When LaRuSn3 [Pm-3n] is calculated with r2SCAN, the heat of formation is -0.56 eV/atom.
We ran r2SCAN on Ca2Rh3In [R-3m] and found that its heat of formation is -0.52 eV/atom.
We ran r2SCAN on Cs3CuSiSe4 [Cm] and found that its heat of formation is -1.05 eV/atom.
We ran r2SCAN+rVV10 on Be3P2 [P-421m] and found that its heat of formation is -0.33 eV/atom.
We ran r2SCAN on Sc4TaNb3O16 [Pmm2] and found that its heat of formation is -3.35 eV/atom.
As measured, CeSiO4 (I41/amd) has a formation enthalpy of -1972 kJ/mol, or -3.406 eV/atom (powder, 298 K, oxide melt solution calorimetry). When zircon-type CeSiO4 is calculated with HSE06, the heat of formation is -3.18 eV/atom.
When Pt4Hf3S14 [P-3] is calculated with r2SCAN+rVV10, the heat of formation is -0.99 eV/atom.
When SrMg2P2 [P-3m1] is calculated with HSE06, the heat of formation is -1.09 eV/atom.
When Ra2U2O7 [Fd-3m] is calculated with r2SCAN+U, the heat of formation is -3.37 eV/atom.
We ran LDA on La3Rh9SiB5 [P-62m] and found that its heat of formation is -0.72 eV/atom.
When Mg4TiN4 [P-1] is calculated with r2SCANh, the heat of formation is -1.19 eV/atom.
When EuTa2WS6 [P-6] is calculated with r2SCAN, the heat of formation is -1.44 eV/atom.
In experiments on Nb2O5 (phase not stated), the formation enthalpy is -1940 kJ/mol (298 K). When M-Nb2O5 is calculated with r2SCAN, the heat of formation is -2.87 eV/atom.
When HfBr2 [P63/mmc] is calculated with HSE06+D3, the heat of formation is -1.33 eV/atom.
When SmS2 [C2/m] is calculated with r2SCAN, the heat of formation is -2.01 eV/atom.
We ran r2SCAN on Sc4As2Se3 [Immm] and found that its heat of formation is -1.77 eV/atom.